First-principles data

| crystal | symmetry | theory | elastic tensor component C33 [GPa] | elastic tensor component C44 [GPa] | elastic tensor component C66 [GPa] | experiment |
|---|---|---|---|---|---|---|
| CaTi2O4-type MgCr2O4 | - | vdW-DF2 | 321 | 111 | 83.0 | - |
| A15 V3Si | Pm-3n | PBE | 239 | 67.9 | 67.9 | C44 = 80.9 GPa (300 K) |
| zinc-blende CdSe | F-43m | vdW-DF2 | 47.4 | 18.3 | 18.3 | - |
| half-Heusler ZrNiSn | F-43m | BLYP | 201 | 59.6 | 59.6 | - |
| Co3O4 | Fd-3m | MS2 | 312 | 109 | 109 | - |
| half-Heusler ZrCoSb | - | MS2 | 296 | 74.6 | 74.6 | - |
| rhombohedral LaAlO3 | R-3c | B3LYP | 382 | 115 | 109 | C33 = 411 GPa (Brillouin scattering and ultrasound), C44 = 121 GPa (Brillouin scattering and ultrasound), C66 = 93 GPa (Brillouin scattering and ultrasound) |
| MgCu2-type LaAl2 | - | HSE06 | 151 | 43.2 | 43.2 | - |
| scheelite-type PbWO4 | - | B3LYP | 88.7 | 22.5 | 32.5 | - |
| Ca2N | R-3m | optB88-vdW | 58.5 | 4.1 | 37.9 | - |
| alpha-Li2O | - | r²SCAN+rVV10 | 221 | 65.1 | 65.1 | C44 = 59 GPa (300 K, inelastic neutron scattering) |
| Ni3P | I-4 | r²SCANh | 304 | 73.0 | 84.4 | - |
| chrysoberyl (BeAl2O4) | - | revPBE+D3 | 503 | 142 | 143 | - |
| goslarite (ZnSO4·7H2O) | - | HSEsol | 39.3 | 13.0 | 20.6 | - |
| rock-salt ZrC | Fm-3m | vdW-DF2 | 399 | 146 | 146 | C44 = 160 GPa (rock salt (B1)) |
| chalcopyrite ZnSnAs2 | I-42d | r2SCAN | 95.5 | 46.8 | 46.7 | - |
| ferroelectric LiNbO3 | R3c | vdW-DF3-opt2 | 234 | 62.1 | 70.7 | C33 = 245 GPa (trigonal, single crystal, 298 K), C44 = 60.2 GPa, C66 = 75 GPa (single crystal, from (c11-c12)/2) |
| scheelite-type HfGeO4 | - | optB88-vdW | 325 | 78.8 | 102 | - |
| FeAl | Pm-3m, no. 221 | vdW-DF3-opt2 | 270 | 144 | 144 | - |
| A15 V3Ge | Pm-3n, no. 223 | optB88-vdW | 236 | 42.1 | 42.1 | C44 = 70.66 GPa (A15, single crystal, 77 K) |
| HoPO4 | I41/amd, no. 141 | HSE06+D3 | 400 | 83.1 | 18.7 | - |
| helvine (Be3Mn4Si3O12S) | - | BEEF-vdW | 158 | 52.5 | 52.5 | - |
| γ-Ge3N4 | - | rVV10 | 321 | 202 | 202 | - |
| Ni3V2O8 | Cmce | vdW-DF3-opt2 | 225 | 59.3 | 63.9 | - |
| fluorite UO2 | - | vdW-DF-cx | 392 | 78.1 | 78.1 | C44 = 59.7 GPa (experiment of Fritz) |
| euclase (BeAlSiO4(OH)) | - | r²SCAN+rVV10 | 329 | 110 | 82.6 | - |
| ScAlO3 perovskite | Pnma | vdW-DF-cx | 388 | 120 | 158 | - |
| α-B6O | - | HSE06+D3 | 501 | 194 | 251 | - |
| dimorphite (As4S3) | - | rVV10 | 19.6 | 8.9 | 8.1 | - |
| B2 NiAl | Pm-3m, no. 221 | HSE06+D3 | 264 | 140 | 140 | C44 = 112 GPa (B2, single crystal, 298 K) |
| Y-124 (Ba2YCu4O8) | - | revTPSS | 201 | 19.4 | 57.5 | - |
| rock-salt SrTe | Fm-3m | OFR2 | 88.3 | 15.8 | 15.8 | - |